| formula | symmetry | case | functional | remark | result | expt. |
|---|---|---|---|---|---|---|
| NbSTe | P6̄m2, No. 187 | bismuth substituting for sulfur (Bi_S), 1 in every 8 substituted | PBE+D3(BJ) | - | substitution energy 2.5 eV | - |
| ZrN | I4/mmm, No. 139 | tungsten substituting for zirconium (W_Zr), 1-in-16 doping, with -0.75% equibiaxial strain parallel to (001) | DFT (PBE) | doubtful | near-Fermi-level density of states (DOS, window half-width ≈ 0.4 eV) 0.330 states/eV per atom | - |
| Al₅Ga₃Sb₃As₅ | Cm, No. 8 | - | r2SCAN meta-GGA | - | D_calc 4.467 g/cm³; average nearest-neighbor distance ⟨dNN⟩ 2.504 Å; lattice constant a 14.37 Å; b 8.287 Å; c 7.181 Å; conventional-cell β 109.5 deg | - |
| CsRbH2 | R-3m | (11-20) surface, 8.8 Å film | DFT (PBE) | - | ionization potential (IP) 3.1 eV | - |
| ordered Mg₀.₅Zn₀.₅O | P4/mmm, No. 123 | - | PBE0@PBE | - | calculated bandgap energy 4.0 eV | Mg0.5Zn0.5O (alloy): band gap = 4.5 eV (film, metastable solid solution) |
| NbHf₂N₃ | Immm, No. 71 | - | DFT (PBEsol) | - | lattice constant a 3.151 Å; b 4.440 Å; c 9.489 Å | - |
| Mg3PbO4 | I4mm | - | PBE+D3(BJ) | - | Γ-point frequency of the computational cell's topmost phonon branch 601.0 1/cm | - |
| AgCuCo₂ | Pmm2, No. 25 | - | EAM (force field) | - | atomic volume 13 Å³/atom | - |
| ZrO₂ | P4₂/nmc, No. 137 | - | DFT (PBE) | - | atomic volume 12 Å³/atom | volume = 11.13 Å³/atom (diffraction) |
| Fe (111) | Fm3̄m, No. 225 | 7.9 Å thick | DFT (PBEsol) | doubtful | E_surf 2.9 J/m2 | Fe (phase not stated): mean surface energy = 1.95 J/m² (crystal-vapor) |
| MoSSe | P3̄m1, No. 164 | - | PBE+D3(BJ) | - | lattice constant a 3.212 Å; c 12.41 Å | - |
| Rb2PtC2 | P-3m1 | (11-20) surface, 5.5 Å film | HSE06@PBE | - | calculated minimum direct band gap 1.838 eV | - |
| face-centered cubic Au (111) | - | 7.0 Å thick | DFT (PBE) | - | work function φ 5.3 eV | work function = 5.3 eV (single crystal, (111) face) |
| NaCl-type LaTe | - | iodine substituting for tellurium (I_Te), 1 in every 16 substituted | AM05 | doubtful: it includes the strain energy of another functional's geometry | substitution energy 0.7 eV | - |
| In2Ga6P6SbAs | P1 | - | MACE-MPA-0 (machine-learned potential) | - | polycrystalline longitudinal elastic wave velocity vl 5.078 km s⁻¹; speed of sound (shear waves, polycrystal) 2.789 km s⁻¹; θD from elastic constants 322.5 K | - |
| diamond cubic Si | Fd-3m | neutral Si vacancy, 32-atom cell, from the pure elements | SevenNet-0 (machine-learned potential) | - | formation enthalpy 2.2 eV | Si (Fd-3m): vacancy formation energy = 3.95 eV (single crystal, from unified metal diffusion and crystal growth defect data) |
| B₂CTe | P3m1, No. 156 | 2D form, layer count 1 | vdW-DF2 | doubtful: it includes the strain energy of another functional's geometry | E_form 0.9 eV per atom | - |
| CaV2O6 | C2/m | - | HSEsol | - | calculated bandgap energy 4.2 eV | - |
| ordered Ga₀.₅Al₀.₅N (100) | Pmn2₁, No. 31 | 7.9 Å thick | DFT (PBEsol) | - | E_surf 2.2 J/m2 | - |
| CdCl₂ | - | antimony substituting for cadmium (Sb_Cd) in a sheet, Sb doping level: 14.3% | HSE06@PBE | - | ionization potential (IP) 5.1 eV | - |
| Cd2SeTe | P3m1 | - | HSE06+D3(BJ) | - | calculated minimum direct band gap 1.230 eV | - |
| NbO₂ | - | neutral missing oxygen atom (v_O) in a sheet, supercell of 36 atoms at an in-plane biaxial strain of +1% | DFT (PBE) | doubtful | work function φ 6.3 eV | - |
| zinc-blende InP | F-43m | (110) surface, 8.3 Å film | vdW-DF2 | doubtful: it includes the strain energy of another functional's geometry | E_surf 0.6 J/m2 | surface energy = 0.86 J/m² ((110) face, fracture surface energy) |
| W | Im-3m | (110) surface, 6.7 Å film | DFT (PBE) | - | work function φ 4.8 eV | work function = 5.1 eV (single crystal, (110) face, relative to W foil reference taken as 4.55 eV) |
| Si₂CGe | Pmn2₁, No. 31 | neutral germanium-on-carbon antisite (Ge_C), cell size N_atoms = 32 | GFN1-xTB (tight binding) | - | near-Fermi-level density of states (DOS, window half-width ≈ 0.4 eV) 0.158 states/eV per atom | - |
| CrCuSe₂ (112̄0) | R3m, No. 160 | 3.6 Å thick | DFT (PBE) | - | net magnetic moment μ 0.8 μB/atom | - |
| ordered PbS₀.₈Se₀.₂ | C2/m, No. 12 | - | DFT (PBE) | doubtful | effective mass of electrons 0.14 mₑ | - |
| Ca₃SSe₂ (112̄0) | P6̄m2, No. 187 | 6.1 Å thick | DFT (PBE) | - | average nearest-neighbor distance ⟨dNN⟩ 2.769 Å; height difference between the highest and lowest nuclei in the film 4.135 Å; shortest interatomic contact 2.678 Å | - |
| TiSSe | P6₃mc, No. 186 | 2D form, 4-layer stack | PBE+D3(BJ) | - | energy of cleavage 0.5 J/m2 | - |
| NbTaNa₂O₆ | R3, No. 146 | - | WC | doubtful: the cell and its end members may not have kept one structure | ΔE_mix vs. R3c NaNbO₃ and R3c NaTaO₃ 3.106 meV per atom | - |
| NbHfTiC₃ | P3m1, No. 156 | neutral niobium-on-hafnium antisite (Nb_Hf), cell size N_atoms = 24 | DFT (PBEsol) | - | mean radial shift ⟨Δr⟩ of the defect's first neighbours (negative if inward) -0.030 Å; largest displacement magnitude among host-lattice atoms 0.034 Å | - |
| MnLi₂N₂ | P3̄m1, No. 164 | carbon substituting for nitrogen (C_N), C doping level: 6.25% | r2SCAN meta-GGA | - | lattice constant a 3.013 Å; c 5.297 Å; mean distance between the dopant and its 6 nearest neighbours 2.009 Å; relative change in volume per atom 0.777 % | - |